DFT results

crystal  symmetry  case  method  remark  theoretical smallest direct gap [eV]  expt.
Cs$_{5}$ClI$_{4}$  Immm, #71  -  MGGAC  -  5.355  -
pyrite-type SiN$_{2}$  -  ε$_{biax}$ = +2.4% in the (001) plane  PBE0  -  7.825  -
BiAlSb$_{2}$S$_{6}$  R3m, #160  -  DFT (LDA)  -  0.383  -
BaMg$_{2}$As$_{2}$O$_{8}$  R-3, #148  under 3 GPa pressure  r2SCAN+D4  -  4.582  -
Si$_{2}$CN$_{4}$  Aea2, #41  -  QSGW  -  7.662  -
Ba$_{2}$MgCdZn$_{2}$Se$_{6}$  C2/m, #12  ε$_{biax}$ = +1.6% in the (010) plane  DD-RSH-CAM  -  3.307  -
Cs2La2SSe3  P3m1  -  vdW-DF-cx  -  2.388  -
BiSbTe$_{5}$  Cm, #8  ε = -3% along [010], all other strain components zero  GW (G0W0@PBEsol)  -  0.873  -
SrB2O4  Cccm  on the lattice of CaB2O4  DFT-HSE06  -  7.566  -
15R-SiC  R3m, #160  -  MGGAC  -  4.045  SiC (cubic, F-43m): smallest direct gap 6.0 eV (300 K)
ZnS  P6$_{3}$mc, #186  -  PBEsol0  -  3.922  ZnS (β, zincblende, F-43m): band gap 3.84 eV
MgGaAlSe$_{2}$Te$_{2}$  C2, #5  -  DFT-HSE06  -  2.446  -
Y2Sc2AlN5  R3m  -1% uniaxial strain along [1-100]  revTPSS  doubtful: the gap is so narrow that the bands may be crossed or inverted  0.923  -
Mg$_{2}$Zn$_{2}$S$_{3}$Te  P3m1, #156  under 2 GPa pressure  r2SCAN0  -  2.112  -
CdB$_{2}$PbO$_{6}$  R-3, #148  -  GW (G0W0@r2SCAN)  -  3.484  -
HgBe$_{3}$S$_{3}$Se  R3m, #160  +2% [11-20] uniaxial strain  DD-r2SCANH  -  2.667  -
GaAlN2  P4/mmm  at 12 GPa  DFT-HSE06  -  4.163  -
Ca$_{2}$HgZnSe$_{4}$  R3m, #160  -  DD-r2SCANH  -  1.877  -
Mo3SSe4Te  Cm  -3.6% biaxial strain in the (100) plane, other dimensions held  DSH  -  1.699  -
Sr$_{2}$Ta$_{2}$O$_{7}$  Cmcm, #63  under 20 GPa pressure  DFT-HSE06  -  4.068  Sr2Ta2O7 (Cmcm) at ambient pressure: band gap 4.5 eV
AgAlSTe  I212121  on the lattice of AgGaSTe  DFT-r2SCAN  -  1.657  -
MgCdSSe  Pmm2, #25  ε$_{biax}$ = +1.6% in the (010) plane  BEEF-vdW  -  1.626  -
Ba$_{3}$PCl$_{3}$  Pm-3m, #221  fixed Sr$_{3}$PCl$_{3}$ cell  DFT-HSE06  -  0.889  -
SnCdTe$_{2}$  P3m1, #156  ε$_{biax}$ = +3% in the (0001) plane  DFT-HSE06  -  0.340  -
Zr$_{2}$SSe$_{2}$Te  Pm, #6  +1.6% [001] uniaxial strain  HSE06+D3(BJ)  doubtful: the gap is so narrow that the bands may be crossed or inverted  0.427  -
K$_{2}$TeO$_{4}$  I-42m, #121  -  HSE12s  -  5.295  -
BaB$_{2}$SiS$_{6}$  P1, #1  -  DFT-HSE06  -  3.885  -
CuGaSiSe4  I-4  -  DFT-HSE06  -  2.644  -
wurtzite ZnO  -  ε = +1% along [1-100], all other strain components zero  DFT-HSE06  -  2.329  unstrained ZnO (P63mc): band gap 3.2 eV (300 K)
cubic antiperovskite Mg$_{3}$NSb  -  fixed Mg$_{3}$NBi cell  DFT-PBEsol  -  0.970  Mg3NSb (Pm-3m): smallest direct gap 1.3 eV (film, 295 K, optical absorption onset)
ilmenite-type ZnGeO$_{3}$  -  -  HISS  -  5.757  -
Cd$_{2}$Zn$_{4}$SeS$_{5}$  P1, #1  +2% [001] uniaxial strain  DD-RSH-CAM  -  3.172  -